Simulation summary

SnTe (Cmcm) | optB88-vdW | volume: 40.0 A^3/atom; vs measured: SnTe (Fm-3m): volume = 31.55 Å³/atom (diffraction)
BaAgP (P6₃/mmc) | GGA-PBEsol | GH: 36.10 GPa | Young's modulus (Voigt–Reuss–Hill average): 90.01 GPa | elastic stiffness c11: 125.6 GPa | elastic stiffness c12: 38.41 GPa | elastic stiffness c13: 35.01 GPa | elastic stiffness c33: 78.66 GPa